First-principles data

ordered ZnSe0.5Te0.5(11-20) (R3m, No. 160), 4.2 Å slab by HSE06@PBE => computed min. direct gap 3.206 eV [measured: bulk ZnSe0.5Te0.5 (alloy, F-43m): band gap 2.3 eV]
Mg3SSeTe(11-20) (P3m1, No. 156), 4.2 Å slab by HSE06@PBE => computed min. direct gap 3.901 eV
ordered InSe0.5S0.5 (Pmn21, No. 31) by MS2 => computed min. direct gap 1.538 eV
HfTiO4 (I-4m2) by HSE03 => computed min. direct gap 3.645 eV
α-PbO2-type GeO2(100), 6.6 Å slab by PBE+D3 => computed min. direct gap 1.968 eV [measured: bulk GeO2 (rutile, P42/mnm): band gap 4.68 eV (10 K, optical absorption)]
Sn7ZnO8 (Cm), sheet, 1 layer by PBE+D3(BJ) => computed min. direct gap 2.675 eV
BAs (P-6m2, No. 187), 2D slab, 3 monolayers by DFT (LDA) => computed min. direct gap 0.691 eV [measured: bulk BAs (F-43m): smallest direct gap 4.12 eV (298 K, ellipsometry)]
hexagonal diamond Si(10-10) (P63/mmc, No. 194), H-terminated 16.7 Å slab by PBE0@PBE (remark: doubtful: differences from other cells or methods may come from unequal k-meshes, smearings or other settings) => computed min. direct gap 1.950 eV [measured: bulk Si (phase not stated): smallest direct gap 3.4 eV (4.2 K, at the Γ point)]
MoSSe (P-3m1, No. 164), 2D slab, 2 monolayers by PBE+D3(BJ) => computed min. direct gap 1.619 eV
ordered GaSe0.5S0.5 (P3m1, No. 156), 2D slab, 1 layer thick by DFT-HSE06 => computed min. direct gap 3.304 eV
1T-HfSe2 (P-3m1) by DFT-HSE06 => computed min. direct gap 2.151 eV [measured: smallest direct gap 2.02 eV (1T, reflectivity)]
HfZrS2Se2 (C2/m, No. 12) by HSE06@PBE (remark: doubtful: the step to a band edge, which was taken from another method's bands, may not hold here) => computed min. direct gap 1.086 eV